Simulation summary

Crystal  Space group  System  Functional  Remark  Result  measured
Sc2MnNi2  Immm  -  PBEsol  not the ground state  reflectance R at λ = 589 nm 56.54 %; index of refraction n for 589 nm light 3.155; extinction coefficient κ (λ = 589 nm) 3.432; index of refraction n for 193 nm light 0.850; extinction coefficient κ (λ = 193 nm) 1.940  -
In5Sn2  C2/m  -  r²SCAN  -  ΔH_f 0.06 eV per atom  -
CsCl-type RuTi  -  -  PBEsol  -  mean atomic volume 14.1 A^3/atom  volume = 14.47 Å³/atom (diffraction)
Co4Cu5Ni  P2/m  +0.8% uniaxial strain along [100]  PBEsol  -  electronic density of states near the Fermi level (within about 0.2 eV) 1.105 states/eV per atom; spin polarization around the Fermi energy -65.42 %; max. atomic spin moment m_s 1.652 Bohr magnetons; strain energy per atom 0.396 meV atom⁻¹; uniaxial stress σ (positive in tension) 1.598 GPa  -
Cl6FeTl  R-3  ↑↑ spin arrangement  HSE06  -  net magnetic moment μ 0.62 μB/atom  -
MgNiSc2  P4/mmm  -  PET-OMat-S (machine-learned potential)  -  compression modulus 62 GPa  -
titanite-type CaGe2O5  C2/c  -  HSE06  -  mean atomic volume 11.4 A^3/atom  CaGe2O5 (P1): volume = 11.28 Å³/atom (diffraction)
In5Al2Sb7  I-4m2  -  r²SCAN  -  mean atomic volume 33.5 A^3/atom  -